First-principles data

| compound | space group | case | functional | remark | computed band gap [eV] | experiment |
|---|---|---|---|---|---|---|
| ordered Ga₀.₁₂₅Al₀.₈₇₅P₀.₂₅As₀.₇₅ | Pm, #6 | (100) biaxial strain, ε = +1% | HSE06 | - | 2.02 | - |
| TeAsBr | P21/m | - | HSE06+D3 | - | 1.07 | - |
| CuScSeTe | R3m, #160 | - | PBEsol | doubtful: the gap is so narrow that the bands may be crossed or inverted | 0.10 | - |
| Al₂Se₃ | Pna2₁, #33 | - | DD-r2SCANH | - | 2.15 | Al2Se3 (wurtzite, P63mc): band gap 3.1 eV (298 K) |
| ScMnPd6 | P4/mmm | - | r²SCAN | - | 0.00 | - |
| V5W3Pd4 | I4mm | I4mm order with 33% unlike pairs | r2SCAN+SOC | - | 0.00 | - |
| Ruddlesden-Popper Sr₂SnO₄ | I4/mmm, #139 | P = 3 GPa | mBJ | - | 4.57 | Sr2SnO4 (Cmce) at ambient pressure: optical gap 4.6 eV (roughly, at an unstated temperature, by optical absorption) |
| S | P2₁/c, #14 | uniaxially strained by -3.6% along [001] | HSE06+D3 | doubtful: the k-points may have missed a band edge, or a crossing of bands | 3.54 | unstrained S (native sulfur, Fddd): band gap 2.6 eV (approximate) |
| Ga7AsSb6 | I-4m2 | - | HISS+SOC | - | 0.78 | - |
| γ-Si₃N₄ | Fd3̄m, #227 | uniaxially strained by -1.6% along [110] | r2SCAN0 | - | 5.78 | unstrained Si3N4 (cubic spinel, Fd-3m): band gap 4.8 eV (powder, soft X-ray absorption and emission spectroscopy) |
| K₂Sc₂Bi₂S | I4/mmm, #139 | - | HSE06 | - | 0.00 | - |
| ZnIn3AsTe4 | P1 | P1 order with 44% unlike pairs | r²SCAN | - | 1.03 | - |
| CdHg₂S₂Se | R3m, #160 | (0001) biaxial strain, ε = -0.75% | r²SCAN | doubtful: the gap is so narrow that the bands may be crossed or inverted | 0.05 | - |
| fcc Al | - | [001], [110] shear strain component = +2.25% | HSE06 | - | 0.00 | unstrained Al (Fm-3m): band gap 0 eV (a metal, no gap) |
| Ta₂FeSi₂ | P4/mbm, #127 | P = 2 GPa | r2SCANh | doubtful | 0.38 | - |
| post-perovskite MgSiO₃ | - | (001) biaxial strain, ε = -3% | PBEsol | - | 5.45 | unstrained MgSiO3 (enstatite, Pbca): band gap 8.8 eV (300 K, normal-incidence specular reflectance) |
| Co₂Se | Cmcm, #63 | in the unit cell of Co₂Te | rev-vdW-DF2 | - | 0.00 | - |
| NiVO4 | C2/m | - | r²SCAN | - | 0.00 | - |
| C₉H₇N₅ | P1̄, #2 | - | HSE06+D3 | - | 4.79 | - |
| ordered Al₀.₈In₀.₂P₀.₄Sb₀.₆ | Imm2, #44 | uniaxially strained by -0.75% along [001] | HSE06 | - | 1.36 | - |
| W₄PtGaS₈ | F4̄3m, #216 | - | LDA | - | 0.00 | - |
| C₇H₈N₄Te | P2₁, #4 | - | DD-RSH-CAM | - | 3.49 | - |
| Mn₄FePtNi₄ | P4mm, #99 | (001) biaxial strain, ε = +1.6% | HISS | - | 0.00 | - |
| Mg3ZnS4 | P-43m | - | B1WC | - | 3.94 | - |
| CI₃F | Pnma, #62 | P = 1.5 GPa | r2SCAN0 | - | 3.56 | - |
| KAlSTe | I212121 | - | M11 | - | 8.24 | - |
| Y2Cd3Si2 | C2/m | - | r²SCAN | - | 0.00 | - |
| NbW₂Te₆ | Cm, #8 | - | HSE06 | - | 0.00 | - |
| CrCo3 | P63/mmc | - | WC | - | 0.00 | - |
| Rb₂AsSiH | P2₁/m, #11 | - | r²SCAN | - | 0.74 | - |
| InGa₄As₃Bi₂ | R3m, #160 | - | SOGGA | - | 0.00 | - |
| ordered PbSr₀.₅Ca₀.₅Te₂ | P2/m, #10 | - | GW (G₀W₀@HSE06) | - | 2.34 | - |